Q: What does CHGNet 0.3.0 (machine-learned potential) give for wurtzite InP in P63mc?
A: The volume is 26.4 A^3/atom.
Experimentally, InP (F-43m) has a volume of 25.03 Å³/atom (diffraction).

Q: What does GGA-PBEsol give for PtPd2NiSi4 in Pm?
A: The volume is 14.0 A^3/atom.

Q: What does GGA-PBE give for tetragonal SnTiBa<sub>2</sub>O<sub>6</sub> in P4/mmm (under uniaxial strain of -1.2% in the [001] direction)?
A: The volume is 13.7 A^3/atom.

Q: What does r²SCAN give for tetragonal niobium dioxide in I4<sub>1</sub>/a (under uniaxial strain of -0.8% in the [001] direction)?
A: The volume is 11.7 A^3/atom.